First-principles data

L12 Al<sub>3</sub>Y (space group Pm-3m)
functional: SCAN
volume per atom: 19.1 A^3/atom

Zn<sub>2</sub>OS (space group I-42d)
functional: DFT (PBEsol)
volume per atom: 15.0 A^3/atom

Pd<sub>4</sub>Zn<sub>2</sub>GaSn (space group P4/mmm)
functional: DFT (PBEsol)
density of states N(E) averaged over approximately E<sub>F</sub> ± 0.2 eV: 0.392 states/eV per atom

ScAuCo<sub>4</sub> (space group F-43m)
functional: HSE06 hybrid DFT
remark: doubtful: the run may have ended in a false, metastable or unconverged electronic or spin state
lowest zone-centre optic mode frequency (negative when imaginary): -275.0 cm^-1

ZrIn<sub>3</sub> (space group Fmmm)
functional: r2SCAN+SOC
density of states N(E) averaged over approximately E<sub>F</sub> ± 0.4 eV: 0.361 states/eV per atom

Mo<sub>2</sub>Si<sub>3</sub>C<sub>5</sub> (space group R3m)
functional: SevenNet-l3i5 (machine-learned potential)
E<sub>f</sub>: 0.14 eV per atom

In<sub>2</sub>GaAlTe<sub>4</sub> (space group C2)
functional: HSE06 hybrid DFT
calculated bandgap: 1.14 eV

BaCu<sub>2</sub>As<sub>2</sub> (space group P4/nmm)
functional: r2SCAN meta-GGA
volume per atom: 19.9 A^3/atom

NbS<sub>2</sub> (niobium(IV) sulfide) (space group R-3m)
functional: DFT-LDA
remark: without LO-TO splitting
highest optical phonon frequency at Γ: 407 cm^-1
expt.: NbS2 (3-layer polytype, R3m): highest zone-centre phonon = 450 cm⁻¹ (Raman spectroscopy)

MgAu<sub>2</sub>Al (space group P4/mmm)
functional: HSE06 hybrid DFT
stiffness matrix element C13: 101.6 GPa
stiffness matrix element C33: 129.1 GPa
stiffness matrix element C44: 53.67 GPa
ν<sub>H</sub>: 0.368
longitudinal acoustic velocity (polycrystalline average): 3.738 km s⁻¹
isotropic aggregate V<sub>S</sub>: 1.706 km s⁻¹

A15 V<sub>3</sub>Ge (space group Pm-3n), +2.4% uniaxial strain along [110], other dimensions held
functional: SevenNet-0 (machine-learned potential)
ΔE vs. the undeformed cell: 5.630 meV per atom
applied uniaxial stress (σ > 0 for tension): 5.451 GPa

V<sub>3</sub>Fe<sub>5</sub> (space group R32), on the lattice of Mn3Fe5
functional: r2SCAN meta-GGA
remark: doubtful
lowest zone-centre optic mode frequency (negative when imaginary): 129.6 cm^-1

Mg<sub>2</sub>C<sub>3</sub> (dimagnesium tricarbide) (space group C2/m), +3% biaxial strain in the (100) plane, other dimensions held
functional: DFT (PBEsol)
calculated smallest direct gap: 2.051 eV

RbKZn<sub>2</sub>Bi<sub>2</sub> (space group P-3m1)
functional: DFT (PBEsol)
calculated bandgap: 0.00 eV

ordered GaP<sub>0.6</sub>As<sub>0.4</sub> (space group Cm)
functional: GFN1-xTB (tight binding)
polycrystalline shear modulus in the Voigt-Reuss-Hill approximation: 35.78 GPa
VRH Young's modulus: 90.47 GPa
ν<sub>H</sub>: 0.264
hardness (Vickers, empirical estimate): 5.402 GPa
longitudinal acoustic velocity (polycrystalline average): 5.117 km s⁻¹
isotropic aggregate V<sub>S</sub>: 2.896 km s⁻¹

CdSnPAs (space group I2<sub>1</sub>2<sub>1</sub>2<sub>1</sub>)
functional: r2SCAN meta-GGA
volume per atom: 26.9 A^3/atom

Fe<sub>7</sub>NiN<sub>2</sub> (space group I4/mmm)
functional: r2SCAN meta-GGA
remark: doubtful: two programs disagree under PBEsol
spin polarization near the Fermi level: -64.36 %

1T-tantalum disulphide, +1.2% biaxial strain in the (0001) plane
functional: DFT-LDA
lowest zone-centre optic mode frequency (negative when imaginary): 223.5 cm^-1

CoPt<sub>7</sub> (space group Fm-3m)
functional: SOGGA
remark: doubtful
net magnetization: 0.48 Bohr magnetons per atom

In<sub>3</sub>Sc<sub>2</sub>Os (space group P4/mmm)
functional: LDA (VWN)
density of states N(E) averaged over approximately E<sub>F</sub> ± 0.2 eV: 0.527 states/eV per atom

tetragonal perovskite barium lead oxide
functional: r2SCAN meta-GGA
E<sub>f</sub>: -1.92 eV per atom

LaAlSeS (space group Pm), +1.6% biaxial strain in the (001) plane
functional: HISS
calculated smallest direct gap: 1.670 eV
ΔE vs. the undeformed cell: 4.715 meV per atom
average in-plane stress (σ<sub>xx</sub> + σ<sub>yy</sub>)/2 (tensile > 0): 1.969 GPa

CsInCdBr<sub>6</sub> (space group P312)
functional: DFT (PBEsol)
volume per atom: 38.4 A^3/atom

MgMnPt<sub>2</sub> (space group Pmmm), +2.25% uniaxial strain along [110]
functional: DFT (PBEsol)
density of states N(E) averaged over approximately E<sub>F</sub> ± 0.4 eV: 0.378 states/eV per atom
highest Γ-point phonon frequency of the simulation cell: 309.9 cm^-1
maximum site-projected spin moment: 3.883 Bohr magnetons
applied uniaxial stress (σ > 0 for tension): 2.698 GPa